r2SCAN+D3(BJ)-ATM gives orthorhombic Zr2SO3 in Pmn21 a ΔHf of -3.08 eV per atom.
DFT (LDA) predicts that trigonal ScGe2SbSe5 in P3m1 (remark: doubtful: it includes the strain energy of another functional's geometry) has a ΔHf of -0.63 eV per atom.
DFT-PBEsol gives RbAuO2 in Cmcm a ΔHf of -0.84 eV per atom.
DFT-PBE gives hexagonal Ba2PtAuAs2 in P-6m2 a ΔHf of -0.97 eV per atom.
DFT-PBE predicts that orthorhombic ordered Sn0.25Ge0.25Si0.5O2 in Cmm2 (remark: doubtful: it includes the strain energy of another functional's geometry) has a ΔHf of -1.99 eV per atom.
DFT-PBE gives tetragonal YInGa4Sc2N8 in I-4m2 (remark: doubtful: it includes the strain energy of another functional's geometry) a ΔHf of -0.74 eV per atom.
DFT-PBEsol gives NaLiTa2O6 in R3 (remark: doubtful: it includes the strain energy of another functional's geometry) a ΔHf of -2.69 eV per atom.
DFT-PBE predicts that trigonal Na3As2PH18 in P-3m1 has a ΔHf of 0.23 eV per atom.
DFT-PBE predicts that TiSiGe in P2/c (remark: doubtful: it includes the strain energy of another functional's geometry) has a ΔHf of -0.43 eV per atom.
revPBE gives a sheet of monoclinic titanium trisulphide (TiS3) in P21/m (layer number N = 1) (remark: doubtful: it includes the strain energy of another functional's geometry) a ΔHf of -0.93 eV per atom.
SevenNet-l3i5 (machine-learned potential) gives orthorhombic Fe2PtNi in Pmmm (remark: doubtful: it relaxed to a cell whose proportions differ from the given one's by over 8%) a ΔHf of -0.20 eV per atom.
DFT-r2SCAN predicts that tetragonal NaHg2SI in P4/mmm has a ΔHf of -0.53 eV per atom.
In experiments on BeO (hexagonal, P63mc), the formation enthalpy is -610.9 kJ/mol (293 K). WC predicts that tetragonal beryllium monoxide (BeO) in P42/mnm (remark: doubtful: it includes the strain energy of another functional's geometry) has a ΔHf of -2.83 eV per atom.
MACE-MPA-0 (machine-learned potential) predicts that tetragonal CsKNO8I in I-4m2 has a ΔHf of -0.68 eV per atom.
SevenNet-0 (machine-learned potential) gives monoclinic LiSc2NbO6 in Pm a ΔHf of -2.96 eV per atom.
r2SCAN+D3(BJ) predicts that trigonal Ga2Al4PAs5 in P3m1 (remark: doubtful: it includes the strain energy of another functional's geometry) has a ΔHf of -0.57 eV per atom.
DFT-PBE predicts that orthorhombic RuCo2NiSi8 in Pmmm (remark: doubtful: it includes the strain energy of another functional's geometry) has a ΔHf of -0.39 eV per atom.
PET-OMat-S (machine-learned potential) predicts that tetragonal ordered TiTa0.5Nb0.5Ru4Al2 in I4/mmm has a ΔHf of -0.72 eV per atom.
DFT-PBEsol gives cubic ordered Ba0.75Sr0.25F2 in Pm-3m a ΔHf of -3.93 eV per atom.
PBEsol+D3(BJ) predicts that triclinic KHInBP2O9 in P-1 has a ΔHf of -2.20 eV per atom.
In experiments on CdO (Fm-3m), the formation enthalpy is -60.86 kcal/mol (cubic, 298 K). DFT-r2SCAN gives monteponite (cadmium monoxide) (remark: doubtful: it includes the strain energy of another functional's geometry) a ΔHf of -1.26 eV per atom.
MACE-MPA-0 (machine-learned potential) predicts that monoclinic Ta2AsPO10 in C2 has a ΔHf of -2.48 eV per atom.
DFT-PBEsol predicts that trigonal CaAl2PbSi in P3m1 (remark: doubtful: it includes the strain energy of another functional's geometry) has a ΔHf of -0.13 eV per atom.
Measurements on Ta3N5 (Cmcm) find a formation enthalpy of -849.8 kJ/mol (powder, high-temperature oxide melt drop solution calorimetry). PET-OMat-S (machine-learned potential) predicts that anosovite-type tritantalum pentanitride has a ΔHf of -1.11 eV per atom.
LAK predicts that LiFe6Ge4 in R-3m (remark: doubtful: it includes the strain energy of another functional's geometry) has a ΔHf of 0.10 eV per atom.
MACE-MPA-0 (machine-learned potential) gives tetragonal CuSnO2 in P4mm (remark: doubtful: it includes the strain energy of another functional's geometry) a ΔHf of -0.95 eV per atom.
rSCAN predicts that a sheet of rhombohedral ordered GaTe0.5Se0.5 in R3m (layer number N = 1) (remark: doubtful: it includes the strain energy of another functional's geometry) has a ΔHf of -0.54 eV per atom.
PET-OMat-S+D3(BJ) (machine-learned potential) gives monoclinic PbMg5Te2Se4 in Cm a ΔHf of -0.91 eV per atom.
PET-MAD-S 1.6+D3(BJ) (machine-learned potential) predicts that trigonal HfSiC2 in P3m1 has a ΔHf of -0.20 eV per atom.
As measured, AgGaSe2 (I-42d) has a formation enthalpy of -239.4 kJ/mol (298 K, EMF). DFT-r2SCAN predicts that chalcopyrite silver selenogallate has a ΔHf of -0.54 eV per atom.
DFT-PBEsol gives K2AlBZrO6 in R3m (remark: doubtful: it includes the strain energy of another functional's geometry) a ΔHf of -2.61 eV per atom.
DFT-PBEsol predicts that monoclinic Hf2ZrTi3NiAl2 in Pm has a ΔHf of -0.29 eV per atom.